Within PBE, rhombohedral LiTaN<sub>2</sub> in R-3m, #166 is found to have a cell volume per atom of 12.6 Å³/atom. rhombohedral Ti<sub>4</sub>VN<sub>5</sub> in R-3m, #166 was studied in PET-OMat-S (machine-learned potential), where its cell volume per atom equals 9.4 Å³/atom. monoclinic ordered ZnSiS<sub>1.5</sub>Te<sub>1.5</sub> in C2/m, #12 was studied in PBE, where its cell volume per atom equals 22.8 Å³/atom. Within optB88-vdW, rhombohedral SnGeBi<sub>2</sub>Te<sub>5</sub> in R3m, #160 is found to have a cell volume per atom of 35.2 Å³/atom. Within SevenNet-l3i5+D3(BJ) (machine-learned potential), orthorhombic tridymite (SiO<sub>2</sub>) in C222<sub>1</sub>, #20 (+0.8% uniaxial strain along [100]) is found to have a cell volume per atom of 14.8 Å³/atom. Experimentally, unstrained SiO2 (C2221) has a volume of 15.08 Å³/atom (diffraction). monoclinic BiNiPbO<sub>5</sub> in C2/m, #12 was studied in PBE+U, where its cell volume per atom equals 14.1 Å³/atom. Within PET-OMat-S (machine-learned potential), orthorhombic CaCo<sub>2</sub>CO in Fmmm, #69 (at 8 GPa) (remark: doubtful: it relaxed to a cell whose proportions differ from the given one's by over 8%) is found to have a cell volume per atom of 12.6 Å³/atom. cubic ordered Na<sub>0.75</sub>Rb<sub>0.25</sub>F in Pm-3m, #221 was studied in PBE+D3, where its cell volume per atom equals 16.5 Å³/atom. CuCo2AlO4 in C2/m (-1.5% biaxial strain in the (001) plane) was studied in PBEsol, where its cell volume per atom equals 9.7 Å³/atom. monoclinic AlTaO<sub>4</sub> in C2/m, #12 (-1.2% biaxial strain in the (001) plane) was studied in PET-OMAD-S (machine-learned potential), where its cell volume per atom equals 11.6 Å³/atom. As measured, unstrained AlTaO4 (C2/m) has a volume of 11.73 Å³/atom (diffraction). Within SevenNet-0 (machine-learned potential), orthorhombic Ba<sub>3</sub>ZrSn<sub>2</sub>O<sub>9</sub> in Cmmm, #65 (-0.75% biaxial strain in the (001) plane) is found to have a cell volume per atom of 14.8 Å³/atom. tetragonal Fe<sub>2</sub>MnAlO<sub>6</sub> in P4/mmm, #123 (at 8 GPa) was studied in PBE, where its cell volume per atom equals 9.6 Å³/atom.